DFT-PBEsol gives ordered Si₀.₅Sn₀.₅ (P3m1, #156) a G_VRH of 37.94 GPa, an isotropic Young's modulus in the Voigt–Reuss–Hill (VRH) scheme of 94.48 GPa, a c11 of 118.2 GPa, a c12 of 39.28 GPa and a c13 of 27.85 GPa.
SevenNet-0 (machine-learned potential) predicts that LaPtGe₂ (Cmcm, #63) has a G_VRH of 16.80 GPa, an isotropic Young's modulus in the Voigt–Reuss–Hill (VRH) scheme of 47.52 GPa, a Poisson's ratio (Voigt–Reuss–Hill average) of 0.414, a polycrystalline longitudinal sound velocity of 3.529 km s⁻¹, a polycrystalline transverse sound velocity of 1.349 km s⁻¹ and a θ_D^el of 163.7 K.
PET-OMat-S (machine-learned potential) gives Ba₄Zn₆TlCdSn₈ (I4̄2m, #121) a G_VRH of 17.75 GPa, an isotropic Young's modulus in the Voigt–Reuss–Hill (VRH) scheme of 46.39 GPa, a c11 of 64.30 GPa, a c12 of 25.40 GPa, a c13 of 29.62 GPa and a c33 of 62.25 GPa.
EAM (force field) predicts that NiAgCuAl (Pmmm, #47) (remark: doubtful: it relaxed to a cell whose proportions differ from the given one's by over 8%) has a G_VRH of 35.51 GPa, an isotropic Young's modulus in the Voigt–Reuss–Hill (VRH) scheme of 96.91 GPa, a Poisson's ratio (Voigt–Reuss–Hill average) of 0.365, a polycrystalline longitudinal sound velocity of 4.770 km s⁻¹, a polycrystalline transverse sound velocity of 2.202 km s⁻¹ and a θ_D^el of 302.3 K.
DFT-PBEsol gives fluorite titanium dioxide (Fm3̄m, #225) a G_VRH of 87.72 GPa, an isotropic Young's modulus in the Voigt–Reuss–Hill (VRH) scheme of 237.4 GPa, a relative energy vs. the Pbcn polymorph of 237.3 meV/atom and a Poisson's ratio (Voigt–Reuss–Hill average) of 0.353. In experiments on TiO2 (P42/mnm), the Young's modulus is 285.1 GPa (Hill average of measured elastic constants). In experiments on TiO2 (phase not stated), the Poisson's ratio is 0.28 (polycrystal, 298 K). In experiments on TiO2 (rutile, P42/mnm), the shear modulus is 108.1 GPa.
PET-OMat-S (machine-learned potential) predicts that LiSc4Co2 (R-3m) has a G_VRH of 18.48 GPa, an isotropic Young's modulus in the Voigt–Reuss–Hill (VRH) scheme of 51.13 GPa, a c11 of 97.74 GPa, a c12 of 51.59 GPa, a c13 of 67.80 GPa and a c33 of 91.24 GPa.
PET-OMAD-S (machine-learned potential) predicts that SrCu (Pm3̄m, #221) has a G_VRH of 17.26 GPa, an isotropic Young's modulus in the Voigt–Reuss–Hill (VRH) scheme of 43.97 GPa, a relative energy vs. the P63/mmc polymorph of 158.1 meV/atom, a Poisson's ratio (Voigt–Reuss–Hill average) of 0.274, a polycrystalline longitudinal sound velocity of 3.341 km s⁻¹ and a polycrystalline transverse sound velocity of 1.865 km s⁻¹.
PET-OMat-S (machine-learned potential) gives VCo3B2 (P6/mmm) a G_VRH of 108.5 GPa, an isotropic Young's modulus in the Voigt–Reuss–Hill (VRH) scheme of 281.9 GPa, a c11 of 357.8 GPa, a c12 of 122.0 GPa, a c13 of 210.7 GPa and a c33 of 307.5 GPa.
PET-OMAD-S (machine-learned potential) gives TiVCSi (P3̄m1, #164) a G_VRH of 125.3 GPa, an isotropic Young's modulus in the Voigt–Reuss–Hill (VRH) scheme of 305.6 GPa, a c11 of 307.9 GPa, a c12 of 102.1 GPa, a c13 of 120.4 GPa and a c33 of 335.9 GPa.
MACE-MPA-0 (machine-learned potential) predicts that In₂SnSTe₂ (P3m1, #156) has a G_VRH of 14.66 GPa, an isotropic Young's modulus in the Voigt–Reuss–Hill (VRH) scheme of 39.09 GPa, a c11 of 61.60 GPa, a c12 of 30.58 GPa, a c13 of 30.65 GPa and a c33 of 47.31 GPa.
PET-OMat-S (machine-learned potential) predicts that Cs₃WO₈ (I4̄2m, #121) has a G_VRH of 10.55 GPa, an isotropic Young's modulus in the Voigt–Reuss–Hill (VRH) scheme of 27.50 GPa, a c11 of 54.72 GPa, a c12 of 14.61 GPa, a c13 of 13.11 GPa and a c33 of 28.85 GPa.
PET-OMAD-S (machine-learned potential) predicts that Cd₆SSe₂Te₃ (Pm, #6) has a G_VRH of 14.14 GPa, an isotropic Young's modulus in the Voigt–Reuss–Hill (VRH) scheme of 38.46 GPa, a Poisson's ratio (Voigt–Reuss–Hill average) of 0.360, a polycrystalline longitudinal sound velocity of 3.373 km s⁻¹, a polycrystalline transverse sound velocity of 1.578 km s⁻¹ and a θ_D^el of 169.5 K.
DFT-r2SCAN predicts that famatinite-type In3GaAs4 (I-42m) has a G_VRH of 32.58 GPa, an isotropic Young's modulus in the Voigt–Reuss–Hill (VRH) scheme of 82.97 GPa, a c11 of 90.23 GPa, a c12 of 46.57 GPa and a c13 of 46.69 GPa.
MACE-MPA-0 (machine-learned potential) gives Ag₅Au₂ (I4/mmm, #139) a G_VRH of 25.53 GPa, an isotropic Young's modulus in the Voigt–Reuss–Hill (VRH) scheme of 70.18 GPa, a c11 of 137.2 GPa, a c12 of 59.39 GPa, a c13 of 83.50 GPa and a c33 of 110.0 GPa.
PET-OMat-S (machine-learned potential) gives CdSnSTe (R3m, #160) a G_VRH of 11.65 GPa, an isotropic Young's modulus in the Voigt–Reuss–Hill (VRH) scheme of 31.88 GPa, a frequency of the highest optical mode at Γ in the computed cell of 191.0 cm⁻¹, a total energy with respect to the P21/m-ordered phase of 1.230 meV/atom, a Poisson's ratio (Voigt–Reuss–Hill average) of 0.369 and a polycrystalline longitudinal sound velocity of 3.053 km s⁻¹.
rigid-ion Morse (force field) gives cassiterite (tin dioxide) a G_VRH of 116.7 GPa, an isotropic Young's modulus in the Voigt–Reuss–Hill (VRH) scheme of 296.1 GPa, a c11 of 302.1 GPa, a c12 of 188.0 GPa, a c13 of 131.3 GPa and a c33 of 421.5 GPa. When it is measured, the shear modulus is 98 GPa (polycrystal, 293 K), the Young's modulus is 263 GPa (298 K), the C11 is 261.7 GPa (single crystal), the C12 is 177 GPa (single crystal, ultrasonic pulse superposition), the C13 is 155.5 GPa (cassiterite (rutile structure), 298 K) and the C33 is 449.6 GPa (single crystal).